Simulation summary

## smithsonite (zinc carbonate)
HSE results
volume: 9.5 Å³/atom
measured: volume = 9.39 Å³/atom (diffraction)